Computed values

r²SCAN gives Y3Sc3CoNi2 (P-62m, hexagonal) a volume of 21.0 Å³ per atom.

r²SCAN gives K3InV2O8 (P-3m1, trigonal) a volume of 15.5 Å³ per atom.

r²SCAN predicts that Ca5S3Cl4 (C2/m, monoclinic) has a volume of 27.3 Å³ per atom.

HSE predicts that ScAlN2 (P63mc) has a volume of 11.3 Å³ per atom.

r2SCAN+rVV10 gives Cs3B2I9 (P-3m1) a volume of 43.0 Å³ per atom.

GGA-PBE predicts that Heusler Ni2ZrAl has a volume of 14.4 Å³ per atom.

r2SCAN+rVV10 predicts that stishovite (SiO2) (P4_2/mnm, tetragonal) has a volume of 7.8 Å³ per atom. Measurements on it find a volume of 7.75 Å³/atom (diffraction).

r²SCAN gives Dy3RuPt2Sn3 (P-62m, hexagonal) a volume of 21.2 Å³ per atom.

r²SCAN predicts that PdAsP (P2_13, cubic) has a volume of 17.0 Å³ per atom.

r2SCAN+rVV10 predicts that Sr2AlAsO6 (Fm-3m) has a volume of 10.6 Å³ per atom.

r2SCAN+rVV10 predicts that chalcopyrite CuGaSe2 has a volume of 21.5 Å³ per atom. Measurements on CuGaSe2 (I-42d) find a volume of 21.76 Å³/atom (293 K, diffraction).

r²SCAN predicts that Rb2SnO3 (Cmcm) has a volume of 19.1 Å³ per atom.

r²SCAN predicts that LiSi11BO24 (P1, triclinic) has a volume of 20.6 Å³ per atom.

r²SCAN gives CaF2-type NiSi2 a volume of 13.0 Å³ per atom. As measured, it has a volume of 13.17 Å³/atom (diffraction).

r²SCAN predicts that SrTaAsS (P6_3mc, hexagonal) has a volume of 21.0 Å³ per atom.

r²SCAN predicts that ZnBeO2 (I-42d, tetragonal) has a volume of 9.0 Å³ per atom.